DFT results

According to PBEsol, a (10-10)-oriented surface of SnGe (No. 194) (d_slab = 13.3 Å) has a work function of 4.29 eV.
At the PBE level, the (010) surface of HfZrSi2 (P21/m) (5.7 Å film) shows a work function of 3.76 eV.
At the PBE level, a (100)-oriented surface of PdNi5 (No. 12) (d_slab = 12.4 Å) shows a work function of 5.01 eV.
According to PBE, a (110)-cut slab of nickel monoaluminide (roughly 14 Å in thickness, outermost Al sites occupied by Fe) has a work function of 4.70 eV.
At the PBEsol level, the (11-20) surface of Sr2N (R-3m) (5.7 Å film) shows a work function of 2.32 eV.
At the PBE level, a (100)-cut slab of Y2AlSnGe2 (roughly 10 angstroms thick, using the ordered phase's crystallographic axes, outermost yttrium atoms replaced by scandium) shows a work function of 3.58 eV.
According to r2SCAN+rVV10, a (11-20)-oriented surface of Ta2BP (No. 166) (d_slab = 6.7 Å) has a work function of 4.57 eV.
At the PBEsol level, a (001)-oriented surface of cobalt monoboride (No. 62) (d_slab = 7.8 Å) shows a work function of 5.16 eV.
According to PBE, substitutional Zr on the Hf site (10-fold site) in a sheet of Hf2Te3S3 (doped with 25% zirconium, biaxially strained in-plane by +1%) has a work function of 4.72 eV.
At the revPBE level, a free-standing 2D crystal of LuLaTe6 (+2.4% in-plane biaxial strain) (remark: doubtful) shows a work function of 5.19 eV.
According to PW91, a (010)-oriented surface of CSi7 (No. 8) (d_slab = 9.1 Å) has a work function of 4.80 eV.
According to r2SCAN+rVV10, the (100) surface of W4Mo (C2/m) (12.9 Å film) has a work function of 4.48 eV.
At the PBEsol level, a (110)-oriented surface of V2MnFe (No. 123) (d_slab = 8.0 Å) shows a work function of 4.80 eV.
At the PBEsol level, a (11-20)-oriented surface of CGeSi6 (No. 156) (d_slab = 5.5 Å) shows a work function of 4.89 eV.
At the PBEsol level, a (110)-oriented surface of CoNiSi4 (No. 141) (d_slab = 3.8 Å) shows a work function of 4.73 eV.
At the PBE level, a free-standing 2D crystal of iron(II) selenide (No. 129) (2 ML) (remark: doubtful) shows a work function of 4.33 eV. Experiment gives FeSe (P4/nmm) a work function of 5.05 eV (on the (001) face, by laser photoemission, on a cleaved crystal).
At the HSE06 level, substitutional I on the Se site (site 4 of 4) in a sheet of BiSb3Se4Te2 (1/8 substitution) (remark: doubtful) shows a work function of 4.53 eV.
According to vdW-DF-C09, the (001) surface of Fe2Co2Ni (C2/m) (16.4 Å film) has a work function of 3.96 eV.
At the r2SCAN+D4 level, a (0001)-oriented surface of tellurium-I (d_slab = 15.9 Å) shows a work function of 4.79 eV. In the lab, Te (P3121) shows a work function of 4.95 eV.
According to PBE, a (0001) film of TaSi2 (about 9 Å thick, with Nb for the outermost Ta) has a work function of 4.13 eV.
According to PBEsol, a (110)-oriented surface of MnFePtNi (No. 99) (d_slab = 7.6 Å) has a work function of 4.75 eV.
According to PBEsol, a (010)-oriented surface of HfTiGe2 (No. 38) (d_slab = 5.7 Å) has a work function of 4.10 eV.
At the PBEsol level, a (100)-oriented surface of Ni2InSb (No. 31) (d_slab = 3.8 Å) shows a work function of 4.33 eV.
At the PBEsol level, a (010)-oriented surface of Nb2WMo (No. 65) (d_slab = 4.5 Å) shows a work function of 4.60 eV.